{"compound": "potassium tetrachloropalladate(II) (K₂PdCl₄)", "space_group": "P4/mmm, #123", "system": "(001) biaxial strain, ε = -0.75%", "observed": "unstrained K2PdCl4 (P4/mmm): highest zone-centre phonon 336 cm⁻¹ (vibrational spectroscopy)", "method": "PBEsol", "remark": "without LO-TO splitting", "maximum zone-center phonon frequency (no LO-TO splitting) [cm⁻¹]": 337}
{"compound": "WMoS₃Se", "space_group": "P3m1, #156", "system": "uniaxial [0001] strain of -1.5%", "method": "GW (G0W0 from PBE)", "calculated Eg [eV]": 1.07}
{"compound": "Pb₂ZrSnO₆", "space_group": "P4mm, #99", "method": "LDA", "electron effective mass [m₀]": 0.34}
{"compound": "In₄C₃", "space_group": "R3̄m, #166", "method": "SevenNet-0 (machine-learned potential)", "cell volume per atom [Å^3/atom]": 16.7}
{"compound": "TiTaO₄", "space_group": "Cmmm, #65", "method": "WC", "DOS within ~0.2 eV of EF [states/eV per atom]": 0.510, "near-EF spin polarization [%]": 48.07, "largest on-site spin moment [μB]": 0.461}
{"compound": "WMoP₂I₂", "space_group": "Pmc2₁, #26", "system": "(010) biaxial strain, ε = -1.5%", "method": "rev-vdW-DF2", "cell volume per atom [Å^3/atom]": 21.6}
{"compound": "Li₄SrS₂Br₂", "space_group": "P4/mmm, #123", "method": "PBE", "mass density [g/cm3]": 2.621, "mean distance to the closest neighbouring atom [Å]": 2.558, "lattice parameter a [Å]": 4.457, "lattice parameter c [Å]": 10.82, "average nearest-neighbor distance at the 4-coordinate S site [Å]": 2.358}
{"compound": "ordered CdSe₀.₅Te₀.₅", "space_group": "Cm, #8", "system": "+2% biaxial strain in (001), no Poisson relaxation", "method": "bond-order (force field)", "ΔE vs. the undeformed cell [meV per atom]": 7.436, "mean biaxial stress (tension positive) [GPa]": 1.860}
{"compound": "rock-salt yttrium nitride", "space_group": "Fm3̄m, #225", "observed": "volume 14.50 Å³/atom (diffraction)", "method": "LAK", "cell volume per atom [Å^3/atom]": 15.1}
{"compound": "tetragonal strontium titanate", "space_group": "I4/mcm, #140", "observed": "band gap 3.25 eV (perovskite, single crystal, 8 K, time-gated photoluminescence)", "method": "GW (G0W0 from PBE)", "calculated Eg [eV]": 3.47}
{"compound": "AuSbS2", "space_group": "R-3m", "method": "PET-OMat-S (machine-learned potential)", "remark": "without LO-TO splitting", "maximum zone-center phonon frequency (no LO-TO splitting) [cm⁻¹]": 218}
{"compound": "Sr₂ZrRuO₆", "space_group": "P4/mmm, #123", "system": "initially P4/mmm", "method": "PBE", "lattice parameter a [Å]": 4.079, "lattice parameter c [Å]": 8.127, "mass density [g/cm3]": 5.693, "mean distance to the closest neighbouring atom [Å]": 2.174, "closest interatomic contact involving ruthenium [Å]": 1.972}
{"compound": "SnS2", "space_group": "I-42d", "method": "r²SCAN", "remark": "doubtful: it includes the strain energy of another functional's geometry", "energy difference ΔE with respect to the P63mc phase [meV per atom]": 78.60}
{"compound": "SnHgSe₂", "space_group": "P4/mmm, #123", "system": "pressurized to 1.5 GPa", "method": "r²SCAN", "DOS within ~0.2 eV of EF [states/eV per atom]": 0.232, "Fermi-surface average of vF [10⁵ m/s]": 8.516}
{"compound": "rutile germanium dioxide", "space_group": "P4₂/mnm, #136", "observed": "optical gap 5.35 eV (rutile, direct-allowed transition)", "method": "PBE", "calculated minimum direct band gap [eV]": 1.249}
{"compound": "α-quartz SiO2", "space_group": "P3221", "system": "+1% biaxial strain in the (0001) plane", "observed": "unstrained SiO2 (P3121): volume 12.56 Å³/atom (diffraction)", "method": "r2SCAN+D3(BJ)-ATM", "cell volume per atom [Å^3/atom]": 12.6}
{"compound": "Cu3Au-type AuAg₃", "method": "LAK", "DOS within ~0.2 eV of EF [states/eV per atom]": 0.276}
{"compound": "In₃GaP₃As", "space_group": "R3m, #160", "system": "(0001) biaxial strain, ε = -2%", "method": "PBEsol", "ΔE vs. the undeformed cell [meV per atom]": 8.898, "mean biaxial stress (tension positive) [GPa]": -2.906}
{"compound": "mercury indium sulfide (HgIn₂S₄)", "space_group": "P4̄2m, #111", "method": "LDA", "electron effective mass [m₀]": 0.15}
{"compound": "Al₂B₄N₃Sb₃", "space_group": "Amm2, #38", "method": "LAK", "remark": "doubtful: it includes the strain energy of another functional's geometry", "ΔHf [eV atom⁻¹]": 0.39}
{"compound": "CuPt-ordered GaP₀.₅As₀.₅", "observed": "GaP0.5As0.5 (alloy, F-43m): band gap 2.0 eV (300 K)", "method": "PBE", "calculated Eg [eV]": 0.72}
{"compound": "strontium hafnate (SrHfO₃)", "space_group": "P4mm, #99", "observed": "SrHfO3 (cubic perovskite, Pm-3m): band gap 6.1 eV", "method": "HSE06", "calculated Eg [eV]": 5.32}
{"compound": "PdAuAgIn", "space_group": "F4̄3m, #216", "method": "PBEsol", "DOS within ~0.2 eV of EF [states/eV per atom]": 0.314, "Fermi-surface average of vF [10⁵ m/s]": 11.74}
{"compound": "LaYAl₂O₆", "space_group": "P4/mmm, #123", "method": "PBEsol", "lattice parameter a [Å]": 3.733, "lattice parameter c [Å]": 7.462, "mass density [g/cm3]": 6.032, "mean distance to the closest neighbouring atom [Å]": 2.010}
{"compound": "CsGaOSe", "space_group": "Pmm2, #25", "system": "pressurized to 2 GPa", "method": "PBEsol", "lattice parameter a [Å]": 3.365, "lattice constant b [Å]": 3.934, "lattice parameter c [Å]": 7.217, "mass density [g/cm3]": 5.173, "mean distance to the closest neighbouring atom [Å]": 2.263, "shortest O–X distance (X in the first shell) [Å]": 1.940}
{"compound": "GeSi₂N₄", "space_group": "Cc, #9", "system": "uniaxial [001] strain of -2%", "method": "PBEsol", "electron effective mass [m₀]": 0.52}
{"compound": "cuprous aluminum tetrachloride (CuAlCl₄)", "space_group": "Cmmm, #65", "system": "pressurized to 6 GPa", "observed": "CuAlCl4 (Pna21) at ambient pressure: volume 25.06 Å³/atom (293 K, diffraction)", "method": "LDA+U", "cell volume per atom [Å^3/atom]": 17.2}
{"compound": "Sb₂Ba₂CuO₆", "space_group": "I4/mmm, #139", "method": "PBE", "DOS within ~0.4 eV of EF [states/eV per atom]": 0.135}
{"compound": "PdCuNiSn", "space_group": "F4̄3m, #216", "system": "constrained to the AgCuNiSn lattice", "method": "LDA (VWN)", "calculated Eg [eV]": 0.00}
{"compound": "SnSi₇C₄Ge₄", "space_group": "P3m1, #156", "system": "pressurized to 5 GPa", "method": "PBEsol", "remark": "doubtful: the cells may differ in a second way, such as a distortion that only some of them made, so their differences needn't come from the stated change", "volume strain εV [%]": -5.568}
{"compound": "IrCuAl", "space_group": "F4̄3m, #216", "method": "PET-OMat-S (machine-learned potential)", "lowest zone-centre optic mode frequency (negative when imaginary) [cm⁻¹]": 177.2}
{"compound": "phenacite-type germanium nitride", "method": "HSE06@PBE", "calculated Eg [eV]": 3.63}